| formula | space group | case | method | theoretical band gap [eV] | measured |
|---|---|---|---|---|---|
| rock-salt rubidium hydride | - | - | r2SCAN0 | 4.9 | optical gap = 4.91 eV (at an unstated temperature, by optical transmission) |
| GeSiO4 | Cmmm | +2% biaxial strain in the (001) plane | HSE06 | 5.0 | - |
| Bi₂ZrCu₂ | P3̄m1 | - | HSE12 | 0.0 | - |
| Li2InGaO4 | I-4 | - | B3PW91 | 4.2 | - |
| Ti₂WC₃ | Amm2 | - | WC | 0.0 | - |
| AlAg₄ | Immm | - | HSE12s | 0.0 | - |
| AgSrSi₃ | Fmm2 | - | HSE06 | 0.0 | - |
| barium disulfide | Immm | +3.6% biaxial strain in the (010) plane | DD-PBE0 | 2.5 | BaS2 (C2/c): band gap = 2.72 eV (nanostructure, diffuse reflectance) |
| CdSr₂B₂O₆ | C2/m | - | evGW0@r2SCAN | 5.7 | - |
| AgHfSc | P2₁/m | - | MS-PBEl | 0.0 | - |
| B₂NP | P4̄m2 | - | B3LYP | 2.2 | - |
| Ir₃Zr₂Mg | P4/mmm | - | HSE06 | 0.0 | - |
| Cu₄PtAl | F4̄3m | on the lattice of MgPtCu4 | PBEsol | 0.0 | - |
| Sn₂AuCu₂Ag | I4mm | +3.6% shear strain between [110] and [001] | PBEsol | 0.0 | - |
| ZnCu₂Sr₂O₂Se₂ | I4/mmm | - | r2SCAN | 1.1 | band gap = 2.16 eV (powder, diffuse reflectance) |
| ordered In₀.₅Al₀.₅P₀.₇₅As₀.₂₅ | R3m | - | HSE06 | 1.5 | - |